Computed values

Ga3B2P5 [Imm2] by HSE06 → volume per atom 16.5 Å³ per atom
BaMg4Ga2Pb [P4/mmm] by PBEsol → electronic DOS in a window of about ±0.2 eV centered on the Fermi energy 0.351 states/eV per atom, GH 26.99 GPa, Hill Young's modulus EH 66.13 GPa, elastic constant C11 74.02 GPa, elastic constant C12 21.09 GPa, elastic constant C13 25.30 GPa
MgZr4Ag [P4/mmm] by r²SCAN → ρλ along the c-axis 17.94 10⁻¹⁶ Ω m²
Sr2Li2MgO2Se2 [I4/mmm] by r²SCAN → volume per atom 17.4 Å³ per atom
Mn3GaN [Pm-3m] by HSE06 → electronic DOS in a window of about ±0.2 eV centered on the Fermi energy 0.340 states/eV per atom, electron spin polarization in an energy window around EF 11.74 %, largest local magnetic moment (spin contribution) 3.981 μB [experiment: ordered moment = 2.34 μB (cubic, for Mn, 4.2 K)]
LiCa2PO [P4/mmm] by MACE-MPA-0 (machine-learned potential) (remark: without LO-TO splitting) → maximum zone-center phonon frequency (no LO-TO splitting) 524 cm^-1
CsCl-type CoSi [Pm-3m] by MS-B86bl → enthalpy of formation -0.44 eV atom⁻¹ [experiment: CoSi (P213): formation enthalpy = -100 kJ/mol, or -0.52 eV/atom (298 K)]
La2NiSi3 [Pmm2] by r²SCAN → conduction-electron mean free path at 300 K 5.751 nm
SrCaNi2Zn [Imm2] by r²SCAN → electronic DOS in a window of about ±0.2 eV centered on the Fermi energy 0.525 states/eV per atom
B2 AlIr by PBEsol → calculated bandgap 0.00 eV
In2Al3P5 [I-4m2], P = 2 GPa by PBE0 → lowest zone-center optical phonon frequency (negative if imaginary) 61.27 cm^-1
CdHg3Te4 [I-42m], +4.5% shear strain between [001] and [110] by r²SCAN0 (remark: doubtful) → calculated bandgap 0.85 eV
CaAuCuSi2 [F222] by PET-OMat-S (machine-learned potential) → maximum zone-centre vibrational frequency of the computational cell 434.7 cm^-1
scheelite LuNbO4 by PBEsol → volume per atom 11.7 Å³ per atom
monoclinic Cu2SiS3, uniaxially strained by +3.6% along [001], zero transverse strain by PBEsol → E_strain 9.923 meV per atom, uniaxial stress σ (positive in tension) 5.040 GPa
MnFeCoSi [F-43m] by BEEF-vdW → magnetic moment 1.00 Bohr magnetons per atom [experiment: saturation moment per atom = 0.925 μB (quaternary Heusler, Y-type (LiMgPdSn))]